First-principles data

## monoclinic BaSbO<sub>3</sub> [C2/m]
M11-L results
calculated band gap E<sub>g</sub>: 1.27 eV
observed: BaSbO3 (breathing-distorted cubic perovskite, Fm-3m): smallest direct gap 2.54 eV (powder, 300 K, diffuse reflectance spectroscopy)